First-principles data

ordered InGa₀.₅Al₀.₅O₃ (space group P6̄m2) by RPBE => volume 12 Å³ per atom
Cs2CdPbBr6 (space group Fm-3m), +1% biaxial strain in the (001) plane by GGA-PBEsol => volume 37 Å³ per atom
β-Sn3N4 (space group P63/m), -3% biaxial strain in the (0001) plane by GGA-PBE => volume 16 Å³ per atom
ordered InTe₀.₂₅Se₀.₃₇₅S₀.₃₇₅ (space group P3m1) by DFT-LDA => volume 28 Å³ per atom
ZrSi2O6 (space group C2) by GGA-PBEsol => volume 16 Å³ per atom
Sn4Ge3C (space group P-43m), at 3 GPa by GFN1-xTB (tight binding) => volume 23 Å³ per atom
Mn₂HfCrO₆ (space group Pmm2) by PBE+U => volume 13 Å³ per atom
Mg₂PbSbBr₃ (space group P4/mmm), at 1 GPa by MACE-MPA-0 (machine-learned potential) => volume 30 Å³ per atom
In₂GaTe₂Se (space group Immm) by GGA-PBEsol => volume 26 Å³ per atom
Ni₃Au₃InSn (space group Pmm2) by r²SCAN => volume 17 Å³ per atom
Rb₂CrW₅O₁₈ (space group Cmmm) by PBE+U => volume 14 Å³ per atom
Li₄PCl (space group R3̄m) by GGA-PBEsol => volume 18 Å³ per atom
rock-salt magnesium oxide, +2% biaxial strain in the (001) plane by r²SCAN => volume 9 Å³ per atom [experimental value: unstrained MgO (Fm-3m): volume = 9.34 Å³/atom (296 K, diffraction)]
Cu6AlGe (space group Pmm2), -1% biaxial strain in the (100) plane by SevenNet-l3i5 (machine-learned potential) => volume 12 Å³ per atom
defect chalcopyrite CdIn2Se4 (space group I-4) by vdW-DF-cx => volume 28 Å³ per atom
GaBPSb (space group P3m1), -1.6% biaxial strain in the (10-10) plane by PET-MAD-S 1.6 (machine-learned potential) => volume 19 Å³ per atom
zinc silicate phase II, -2% biaxial strain in the (001) plane by SevenNet-0 (machine-learned potential) => volume 12 Å³ per atom [experimental value: unstrained Zn2SiO4 (R-3): volume = 12.46 Å³/atom (diffraction)]
hexagonal yttrium orthoferrite (space group P6₃/mmc), +3% biaxial strain in the (0001) plane by r²SCAN (remark: not the ground state) => volume 13 Å³ per atom [experimental value: unstrained YFeO3 (Pnma): volume = 11.19 Å³/atom (diffraction)]
Mn₃PtN (space group P4̄m2), -3.6% biaxial strain in the (001) plane by GGA-PBEsol => volume 11 Å³ per atom [experimental value: unstrained Mn3PtN (Pm-3m): volume = 12.53 Å³/atom (diffraction)]
ordered Sc₀.₅In₀.₅N (space group P4/mmm), +1% uniaxial strain along [110] by PET-MAD-S 1.6 (machine-learned potential) => volume 12 Å³ per atom
HfZrIn (space group Ima2) by DFT-LDA => volume 21 Å³ per atom
ScGaO3 (space group R32) by GGA-PBEsol => volume 11 Å³ per atom
Mg3FeTe4 (space group P-4m2), +2.4% biaxial strain in the (110) plane by MACE-MPA-0 (machine-learned potential) => volume 33 Å³ per atom
AlB2-type HfB2 (space group P6/mmm), at 16 GPa by GGA-PBEsol => volume 9 Å³ per atom [experimental value: HfB2 (P6/mmm) at ambient pressure: volume = 9.90 Å³/atom (diffraction)]